First-principles data

formula & space group & system & theory & volume per atom [Å3/atom] & experimental value \\
\hline
rock-salt BiY & Fm$\bar{3}$m & - & DFT (PBE) & 31.7 & - \\
Co$_4$Ni$_5$V & P4/mmm & - & PET-OMat-S (machine-learned potential) & 11.2 & - \\
RuGe & Pm-3m & - & DFT (PBEsol) & 13.6 & - \\
FeNi & P$\bar{6}$m2 & - & DFT (PBEsol) & 10.8 & FeNi (P4/mmm): volume 11.49 Å³/atom (diffraction) \\
MnMgAs$_2$ & R3m & - & DFT-LDA & 21.7 & - \\
Zn$_7$CdS$_6$Te$_2$ & P3m1 & +1.5% equibiaxial strain in (11$\bar{2}$0) & PET-OMAD-S (machine-learned potential) & 22.4 & - \\
VSi$_4$C$_5$ & R3m & - & DFT (PBE) & 10.7 & - \\
Nb$_2$RbO$_5$ & Cmmm & -0.75% equibiaxial strain in (001) & rev-vdW-DF2 & 12.7 & - \\
Ga3AlP2As2 & Cm & -0.75% uniaxial strain along [001] & GFN1-xTB (tight binding) & 22.6 & - \\
CdC$_6$ & P6/mmm & 3 GPa & DFT (PBE) & 14.3 & - \\
NiZn3Ge2O8 & Pmc21 & - & PBE+U & 11.5 & - \\
Mn2CoPdNi12 & I4/mmm & - & PET-OMat-S (machine-learned potential) & 11.4 & - \\
TiSrO$_2$Se & Pmm2 & - & r2SCAN meta-GGA & 17.9 & - \\
ZB GaAs & - & 4 GPa & PBE+D3(BJ) & 22.0 & GaAs (F-43m) at ambient pressure: volume 22.59 Å³/atom (diffraction) \\
Fe$_2$NiSr$_3$O$_6$ & P4/mmm & - & SevenNet-l3i5 (machine-learned potential) & 14.3 & - \\
Zn$_4$S$_3$Te & Cm & -3% equibiaxial strain in (001) & DFT (PBEsol) & 20.6 & - \\